DFT results

Mg₆Pd₂Cu (No. 164), Fe_Cu defect, 1 of 4 replaced; r²SCAN; substitutional energy: 1.3 eV
FeSi-type RuGe; PBEsol+DMFT; computed electronic band gap: 0.0 eV; vs expt.: band gap = 0.15 eV (B20 cubic, ceramic, electrical resistivity)
Sr₃SbO₆ (No. 148), Hf_Sr defect (site 1 of 2), 1 of 12 replaced; HSE06; density of electronic states g(E) within roughly 0.4 eV on either side of the Fermi level: 0.402 states/eV per atom
ZrPt₃Se₅Te₃ (No. 156), I_Se defect (site 5 of 5), 1 of 15 replaced; r²SCAN+rVV10; unit cell dimension a: 3.865 Å; lattice parameter c: 22.63 Å; average distance from the dopant site to its 3 nearest neighbors: 3.049 Å; relative change in mean atomic volume: 1.911 %
KScS₂ (No. 166), P_S defect, 1 of 14 replaced; r²SCAN+D3(BJ)-ATM; net spin magnetisation per cell: 1 Bohr magnetons; max. atomic spin moment m_s: 0.491 Bohr magnetons
SrAg₂SiTe₃Se (No. 1); SG4; formation energy per atom: -0.5 eV per atom
BaMgBiF (No. 129); HSE06; formation energy per atom: -2.0 eV per atom
VMo₄Si₃ (No. 140); PBEsol; volume per atom: 14 A^3/atom
low-temperature monoclinic bismuth orthophosphate; PBE0; computed maximum gap around the Fermi energy: 6.119 eV; computed energy gap between occupied and unoccupied states: 6.119 eV; vs expt.: band gap = 3.92 eV (powder, diffuse reflectance)
Ti₅TaSb₂ (No. 115); LDA; computed electronic band gap: 0.0 eV
RbAuHgS₂ (No. 2), Se_S defect, 1 of 12 replaced; BEEF-vdW; computed maximum gap around the Fermi energy: 1.614 eV; computed energy gap between occupied and unoccupied states: 1.614 eV
Ti3In2 (R-3m), (10-11) surface, 3.9 Å film; PBEsol; work function φ: 4.1 eV
BaFeRhP₂(100) surface (No. 119), d_slab = 3.8 Å; r²SCAN; work function φ: 4.3 eV
ordered In₀.₅Al₀.₅Se (No. 2); LDA; direction-averaged hole mass m_h (harmonic mean): 0.318 m_e
RuCo₂NiRh₂Al₆ (No. 25); BLYP; density of electronic states g(E) within roughly 0.4 eV on either side of the Fermi level: 0.356 states/eV per atom
calcium dioxide(010) surface (No. 33), d_slab = 5.4 Å; TM (remark: doubtful: the run may have ended in a false, metastable or unconverged electronic or spin state); EA: 2.2 eV
Hf2RuSi2 (P4/mbm), neutral Hf vacancy, 30-atom cell, from the pure elements; BLYP (remark: doubtful: it includes the strain energy of another functional's geometry); defect formation enthalpy ΔH_f: 2.4 eV
Sc2PdSi2 (P4/mbm); r²SCAN; density of electronic states g(E) within roughly 0.2 eV on either side of the Fermi level: 0.518 states/eV per atom
SrPb₂Te₃(112̄0) surface (No. 164), d_slab = 6.9 Å; r²SCAN; computed electronic band gap: 0.6 eV
LiIrF₆ (No. 148), Na_Li defect, 1 of 4 replaced; r²SCAN; net spin magnetisation per cell: 8 Bohr magnetons; max. atomic spin moment m_s: 1.061 Bohr magnetons
MnPt6Zn5 (Cmmm); PBEsol (remark: not the ground state); formation energy per atom: -0.5 eV per atom
TiGe(001) surface (No. 63), d_slab = 12.8 Å; GAM; computed electronic band gap: 0.0 eV
L12 NbIr₃, Cu_Nb defect, 1 of 8 replaced; HSE06; substitutional energy: 3.8 eV
kesterite copper zinc tin selenide, W_Sn defect, 1 of 5 replaced; PBEsol+SOC (remark: doubtful: the moment doesn't fit the electron count, so bands are partly filled on this k-mesh); net spin magnetisation per cell: 1.888 Bohr magnetons; max. atomic spin moment m_s: 1.165 Bohr magnetons; maximum absolute site-resolved orbital moment m_orb: 0.166 Bohr magnetons